Relaxed structures from a DFT study of Mo on Ga's site in Ga2O3 (R-3c)

They can include metastable forms and reference structures, such as a clean host or a free molecule. Learned potentials proposed many of the starting structures, and made any amorphous part.

A periodic cell (Ga31MoO48, charge +2, net moment 1 μB), relaxed in DD-RSH-CAM with forces of up to 0.31 eV/Å left:
80
Lattice="-4.9855 -8.6352 0 -9.971 0 0 -4.9855 -2.8784 -8.9624" pbc="T T T"
Ga -14.946 -8.638 -8.67
Ga -10.006 -8.604 -8.705
Ga -12.361 -4.298 -8.75
Ga -7.486 -4.35 -8.694
O -16.701 -8.765 -7.85
O -9.226 -7.066 -7.852
O -11.484 -5.738 -7.855
O -6.673 -2.765 -7.85
O -11.709 -2.724 -7.851
O -13.961 -10.077 -7.843
O -9.063 -10.066 -7.806
O -11.722 -8.766 -7.835
O -14.211 -7.019 -7.846
O -6.457 -5.753 -7.83
O -9.204 -4.45 -7.849
O -14.177 -4.281 -7.837
Ga -12.455 -7.171 -7.024
Ga -7.507 -7.193 -7.021
Ga -9.959 -2.892 -7.018
Mo -4.948 -2.908 -6.969
Ga -17.366 -10.027 -6.417
Ga -12.524 -10.023 -6.418
Ga -15.001 -5.879 -6.365
Ga -9.972 -5.755 -6.428
O -15.679 -10.21 -5.596
O -10.735 -10.245 -5.612
O -13.239 -8.477 -5.598
O -8.248 -8.52 -5.614
O -15.969 -7.254 -5.582
O -10.961 -7.196 -5.61
O -13.245 -5.857 -5.632
O -8.233 -5.896 -5.61
O -10.73 -4.186 -5.61
O -5.735 -4.215 -5.6
O -8.44 -2.876 -5.614
O -13.434 -2.836 -5.614
Ga -9.965 -8.62 -4.768
Ga -12.448 -4.334 -4.76
Ga -7.508 -4.328 -4.764
Ga -14.952 -8.652 -4.732
Ga -12.461 -7.204 -4.189
Ga -7.478 -7.205 -4.177
Ga -9.974 -2.883 -4.187
Ga -4.992 -2.887 -4.049
O -11.471 -8.648 -3.385
O -14.196 -7.327 -3.359
O -9.208 -7.332 -3.362
O -11.716 -5.636 -3.37
O -6.725 -5.623 -3.372
O -8.992 -4.313 -3.358
O -4.005 -4.331 -3.361
O -11.713 -3.017 -3.371
O -6.734 -3.01 -3.356
O -9.215 -1.314 -3.352
O -4.218 -1.312 -3.364
O -6.494 -8.644 -3.347
Ga -9.97 -5.765 -2.55
Ga -7.482 -1.427 -2.558
Ga -4.998 -5.777 -2.54
Ga -2.474 -1.448 -2.537
Ga -9.945 -8.635 -1.953
Ga -12.475 -4.339 -1.952
Ga -14.953 -8.639 -1.937
Ga -7.485 -4.312 -1.942
O -13.202 -8.752 -1.115
O -8.212 -8.777 -1.11
O -10.699 -7.075 -1.133
O -5.748 -7.071 -1.116
O -13.452 -5.772 -1.107
O -8.465 -5.741 -1.116
O -10.743 -4.487 -1.133
O -5.743 -4.444 -1.132
O -3.237 -2.763 -1.125
O -8.242 -2.73 -1.096
O -10.928 -1.458 -1.101
O -5.941 -1.448 -1.148
Ga -9.995 -2.948 -0.359
Ga -12.415 -7.18 -0.338
Ga -7.491 -7.18 -0.321
Ga -4.967 -2.887 -0.294

A periodic cell (Ga31MoO48, charge +1, net moment 2 μB), relaxed in DD-RSH-CAM:
80
Lattice="-4.9855 -8.6352 0 -9.971 0 0 -4.9855 -2.8784 -8.9624" pbc="T T T"
Ga -14.954 -8.637 -8.672
Ga -9.982 -8.609 -8.693
Ga -7.493 -4.356 -8.698
Ga -12.424 -4.317 -8.698
O -8.987 -10.05 -7.879
O -14.161 -4.451 -7.869
O -6.724 -2.782 -7.861
O -13.968 -10.077 -7.842
O -16.687 -8.759 -7.843
O -11.709 -8.777 -7.835
O -14.195 -7.067 -7.844
O -9.215 -7.062 -7.847
O -11.474 -5.758 -7.85
O -6.481 -5.759 -7.84
O -9.211 -4.451 -7.847
O -11.707 -2.738 -7.839
Ga -12.45 -7.187 -7.02
Ga -7.487 -7.193 -7.019
Ga -9.965 -2.891 -7.019
Mo -4.99 -2.886 -6.961
Ga -17.391 -10.044 -6.432
Ga -12.517 -10.032 -6.417
Ga -14.957 -5.825 -6.426
Ga -9.969 -5.758 -6.431
O -15.69 -10.207 -5.598
O -10.75 -10.195 -5.587
O -13.233 -8.486 -5.594
O -8.239 -8.519 -5.61
O -15.947 -7.217 -5.595
O -10.953 -7.194 -5.604
O -13.222 -5.88 -5.611
O -8.232 -5.892 -5.605
O -10.726 -4.189 -5.606
O -5.734 -4.221 -5.589
O -13.437 -2.862 -5.598
O -8.444 -2.879 -5.612
Ga -14.957 -8.637 -4.752
Ga -9.964 -8.614 -4.765
Ga -12.45 -4.332 -4.765
Ga -7.497 -4.326 -4.764
Ga -12.462 -7.197 -4.186
Ga -7.475 -7.195 -4.187
Ga -9.972 -2.879 -4.188
Ga -4.989 -2.877 -4.073
O -11.477 -8.637 -3.365
O -6.497 -8.635 -3.36
O -14.198 -7.323 -3.359
O -9.209 -7.325 -3.363
O -11.709 -5.627 -3.364
O -6.722 -5.623 -3.364
O -8.99 -4.316 -3.367
O -4.004 -4.322 -3.361
O -11.711 -3.009 -3.368
O -6.728 -3.006 -3.357
O -9.215 -1.31 -3.362
O -4.222 -1.306 -3.357
Ga -9.97 -5.757 -2.54
Ga -4.988 -5.768 -2.536
Ga -7.485 -1.43 -2.537
Ga -2.478 -1.438 -2.537
Ga -14.954 -8.637 -1.947
Ga -9.966 -8.633 -1.945
Ga -12.459 -4.324 -1.947
Ga -7.481 -4.319 -1.946
O -13.214 -8.763 -1.124
O -8.229 -8.77 -1.12
O -10.719 -7.068 -1.123
O -5.749 -7.074 -1.118
O -13.445 -5.756 -1.127
O -8.462 -5.753 -1.123
O -10.726 -4.457 -1.125
O -5.741 -4.449 -1.126
O -8.23 -2.752 -1.127
O -3.251 -2.757 -1.127
O -10.945 -1.448 -1.12
O -5.958 -1.443 -1.127
Ga -12.451 -7.188 -0.315
Ga -7.492 -7.188 -0.314
Ga -9.964 -2.897 -0.315
Ga -4.984 -2.882 -0.29

A periodic cell (Ga31MoO48, net moment 1 μB), relaxed in DD-RSH-CAM:
80
Lattice="-4.9855 -8.6352 0 -9.971 0 0 -4.9855 -2.8784 -8.9624" pbc="T T T"
Ga -14.956 -8.638 -8.675
Ga -9.976 -8.615 -8.688
Ga -12.441 -4.326 -8.688
Ga -7.494 -4.336 -8.688
O -8.93 -9.989 -7.882
O -9.212 -7.056 -7.85
O -11.474 -5.766 -7.852
O -14.152 -4.544 -7.88
O -9.223 -4.45 -7.85
O -6.827 -2.742 -7.882
O -14 -10.069 -7.842
O -11.706 -8.764 -7.844
O -16.672 -8.745 -7.841
O -14.193 -7.093 -7.841
O -6.497 -5.76 -7.846
O -11.707 -2.749 -7.845
Ga -12.456 -7.197 -7.021
Ga -7.482 -7.192 -7.02
Ga -9.973 -2.887 -7.02
Mo -4.985 -2.882 -6.971
Ga -12.506 -10.059 -6.44
Ga -17.41 -10.048 -6.44
Ga -14.95 -5.807 -6.44
Ga -9.97 -5.76 -6.438
O -15.698 -10.205 -5.598
O -10.772 -10.166 -5.575
O -13.229 -8.501 -5.598
O -8.236 -8.508 -5.603
O -15.94 -7.212 -5.597
O -10.952 -7.192 -5.605
O -13.216 -5.891 -5.603
O -8.237 -5.895 -5.606
O -5.753 -4.252 -5.575
O -10.722 -4.195 -5.606
O -13.386 -2.862 -5.575
O -8.46 -2.884 -5.602
Ga -14.956 -8.638 -4.761
Ga -9.971 -8.619 -4.77
Ga -12.446 -4.329 -4.77
Ga -7.493 -4.33 -4.77
Ga -12.465 -7.198 -4.192
Ga -7.477 -7.2 -4.191
Ga -9.968 -2.879 -4.192
Ga -4.985 -2.88 -4.149
O -11.488 -8.632 -3.354
O -6.497 -8.637 -3.362
O -14.198 -7.326 -3.361
O -9.217 -7.323 -3.37
O -11.703 -5.626 -3.37
O -6.724 -5.635 -3.354
O -8.99 -4.324 -3.371
O -4.002 -4.317 -3.368
O -11.698 -3.006 -3.354
O -6.72 -3.012 -3.367
O -9.215 -1.311 -3.361
O -4.232 -1.31 -3.367
Ga -9.97 -5.759 -2.537
Ga -4.979 -5.761 -2.54
Ga -7.482 -1.445 -2.539
Ga -2.492 -1.436 -2.54
Ga -9.981 -8.635 -1.954
Ga -12.455 -4.313 -1.954
Ga -7.476 -4.332 -1.953
Ga -14.956 -8.638 -1.938
O -13.219 -8.771 -1.119
O -8.25 -8.771 -1.149
O -10.734 -7.067 -1.127
O -5.741 -7.071 -1.12
O -8.459 -5.767 -1.126
O -13.437 -5.745 -1.148
O -10.719 -4.449 -1.127
O -5.737 -4.449 -1.129
O -8.226 -2.767 -1.149
O -3.253 -2.752 -1.128
O -10.952 -1.441 -1.119
O -5.965 -1.446 -1.127
Ga -12.468 -7.184 -0.304
Ga -7.488 -7.21 -0.304
Ga -9.956 -2.885 -0.304
Ga -4.985 -2.881 -0.296

A periodic cell (Ga31MoO48, charge +2, net moment 1 μB), relaxed in HSE06 with forces of up to 0.18 eV/Å left:
80
Lattice="-4.9855 -8.6352 0 -9.971 0 0 -4.9855 -2.8784 -8.9624" pbc="T T T"
Ga -14.964 -8.644 -8.664
Ga -9.995 -8.613 -8.689
Ga -7.513 -4.414 -8.746
Ga -12.421 -4.303 -8.702
O -9.028 -10.107 -7.852
O -14.197 -7.061 -7.851
O -6.475 -5.766 -7.851
O -11.477 -5.747 -7.852
O -9.198 -4.456 -7.855
O -13.931 -10.089 -7.846
O -16.703 -8.776 -7.842
O -11.724 -8.803 -7.829
O -9.223 -7.074 -7.849
O -14.157 -4.392 -7.806
O -6.597 -2.851 -7.845
O -11.703 -2.736 -7.834
Ga -12.447 -7.173 -7.027
Ga -7.496 -7.198 -7.023
Ga -9.954 -2.898 -7.029
Mo -5.031 -2.895 -6.971
Ga -17.375 -10.049 -6.413
Ga -12.545 -9.977 -6.362
Ga -14.958 -5.851 -6.413
Ga -9.969 -5.756 -6.424
O -15.676 -10.202 -5.599
O -10.756 -10.196 -5.593
O -8.244 -8.524 -5.615
O -13.254 -8.448 -5.584
O -15.96 -7.224 -5.597
O -10.961 -7.192 -5.611
O -13.224 -5.865 -5.615
O -8.231 -5.885 -5.61
O -10.723 -4.179 -5.611
O -5.711 -4.22 -5.609
O -8.418 -2.874 -5.635
O -13.472 -2.849 -5.607
Ga -9.967 -8.604 -4.768
Ga -12.454 -4.327 -4.772
Ga -7.498 -4.324 -4.763
Ga -14.973 -8.631 -4.736
Ga -12.471 -7.19 -4.174
Ga -7.482 -7.191 -4.184
Ga -9.978 -2.877 -4.186
Ga -4.99 -2.869 -4.046
O -11.48 -8.633 -3.371
O -6.502 -8.632 -3.352
O -9.211 -7.326 -3.358
O -11.717 -5.629 -3.363
O -6.728 -5.62 -3.37
O -8.994 -4.307 -3.37
O -4.013 -4.328 -3.365
O -11.723 -3.012 -3.383
O -6.736 -3.001 -3.362
O -9.218 -1.314 -3.36
O -4.224 -1.297 -3.358
O -14.209 -7.324 -3.347
Ga -9.978 -5.753 -2.553
Ga -2.48 -1.442 -2.562
Ga -5.003 -5.768 -2.54
Ga -7.49 -1.417 -2.544
Ga -14.962 -8.637 -1.933
Ga -9.963 -8.632 -1.939
Ga -12.477 -4.34 -1.95
Ga -7.491 -4.298 -1.948
O -13.221 -8.756 -1.116
O -8.215 -8.767 -1.098
O -10.711 -7.07 -1.116
O -5.769 -7.079 -1.1
O -13.465 -5.769 -1.111
O -8.485 -5.723 -1.132
O -10.749 -4.468 -1.131
O -5.76 -4.451 -1.125
O -3.271 -2.766 -1.15
O -8.244 -2.735 -1.108
O -10.947 -1.462 -1.116
O -5.962 -1.44 -1.134
Ga -7.526 -7.143 -0.361
Ga -12.444 -7.192 -0.324
Ga -9.981 -2.928 -0.341
Ga -5.003 -2.89 -0.298

A periodic cell (Ga31MoO48, charge +2, net moment 1 μB), relaxed in DD-RSH-CAM with forces of up to 0.24 eV/Å left:
80
Lattice="-4.9855 -8.6352 0 -9.971 0 0 -4.9855 -2.8784 -8.9624" pbc="T T T"
Ga -7.509 -4.414 -8.75
Ga -14.965 -8.641 -8.67
Ga -9.993 -8.614 -8.694
Ga -12.42 -4.303 -8.706
O -6.479 -5.77 -7.853
O -11.478 -5.748 -7.854
O -9.195 -4.456 -7.856
O -13.933 -10.087 -7.846
O -9.028 -10.105 -7.847
O -16.701 -8.772 -7.844
O -11.723 -8.798 -7.832
O -14.2 -7.057 -7.849
O -9.224 -7.073 -7.849
O -14.15 -4.391 -7.804
O -6.587 -2.853 -7.831
O -11.701 -2.733 -7.834
Ga -12.447 -7.171 -7.022
Ga -7.497 -7.201 -7.017
Ga -9.951 -2.9 -7.026
Mo -5.033 -2.9 -6.976
Ga -17.375 -10.045 -6.42
Ga -12.547 -9.975 -6.37
Ga -14.958 -5.851 -6.418
Ga -9.97 -5.755 -6.429
O -15.678 -10.206 -5.599
O -10.754 -10.196 -5.597
O -13.255 -8.452 -5.581
O -8.245 -8.524 -5.611
O -15.957 -7.222 -5.595
O -10.958 -7.192 -5.612
O -13.224 -5.87 -5.613
O -8.233 -5.889 -5.61
O -10.725 -4.18 -5.611
O -5.711 -4.221 -5.609
O -8.418 -2.872 -5.634
O -13.476 -2.85 -5.611
Ga -9.967 -8.603 -4.762
Ga -12.455 -4.329 -4.768
Ga -7.502 -4.325 -4.76
Ga -14.975 -8.631 -4.732
Ga -12.471 -7.19 -4.179
Ga -7.48 -7.19 -4.19
Ga -9.978 -2.874 -4.191
Ga -4.987 -2.869 -4.045
O -11.482 -8.633 -3.372
O -6.503 -8.632 -3.352
O -9.209 -7.323 -3.359
O -11.718 -5.625 -3.362
O -6.729 -5.616 -3.37
O -8.996 -4.305 -3.371
O -4.013 -4.326 -3.361
O -11.72 -3.012 -3.384
O -6.733 -3.001 -3.361
O -9.219 -1.308 -3.359
O -4.222 -1.296 -3.354
O -14.208 -7.323 -3.347
Ga -2.476 -1.443 -2.559
Ga -9.978 -5.753 -2.549
Ga -5.002 -5.769 -2.537
Ga -7.49 -1.418 -2.54
Ga -12.478 -4.339 -1.952
Ga -7.492 -4.297 -1.952
Ga -14.963 -8.636 -1.935
Ga -9.964 -8.632 -1.943
O -13.219 -8.759 -1.117
O -8.216 -8.77 -1.097
O -10.714 -7.071 -1.116
O -5.773 -7.078 -1.1
O -13.463 -5.771 -1.111
O -8.483 -5.725 -1.133
O -10.749 -4.47 -1.133
O -5.76 -4.455 -1.126
O -3.271 -2.766 -1.144
O -8.246 -2.737 -1.109
O -10.946 -1.463 -1.117
O -5.962 -1.44 -1.132
Ga -7.529 -7.143 -0.358
Ga -12.446 -7.194 -0.318
Ga -9.982 -2.929 -0.338
Ga -5.006 -2.892 -0.292
